First-principles data

Calculations on LaCdS2I [R-3m] with r2SCAN+rVV10 yield a volume of 32.4 Å³ per atom.

With r2SCAN+rVV10, we obtain for double perovskite Cs2AgGaBr6 a volume of 30.9 Å³ per atom.

With r²SCAN, we obtain for terbium(III) oxide [R-3c, #167] a volume of 14.8 Å³ per atom. Experiment gives Tb2O3 (C2/m) a volume of 14.19 Å³/atom (diffraction).

With r2SCAN+rVV10, we obtain for AgAuIn2Te4 [Pbam, #55] a volume of 31.3 Å³ per atom.

Calculations on Ba3Tb2O5Cl2 [I4/mmm, #139] with r2SCAN+rVV10 yield a volume of 20.2 Å³ per atom.

With r2SCAN+rVV10, we obtain for RbAuS [C2/c] a volume of 33.6 Å³ per atom. Experiment gives RbAuS (Cmcm) a volume of 29.63 Å³/atom (diffraction).

With r2SCAN+rVV10, we obtain for CuAuI2 [P21/m, #11] a volume of 28.5 Å³ per atom.

Calculations on Mg2SnS4 [I-42m] with r²SCAN yield a volume of 25.5 Å³ per atom.

Calculations on U6Co6Ni3B4 [P6/mmm, #191] with r²SCAN yield a volume of 12.9 Å³ per atom.

Calculations on germylrubidium [R3m, #160] with r²SCAN yield a volume of 18.3 Å³ per atom.

With r2SCAN+rVV10, we obtain for RbAlAs2S5 [C2] a volume of 27.1 Å³ per atom.

With r2SCAN+U, we obtain for silver ferrite [I-4m2, #119] a volume of 16.0 Å³ per atom. Experimentally, AgFeO2 (R-3m) has a volume of 12.39 Å³/atom (diffraction).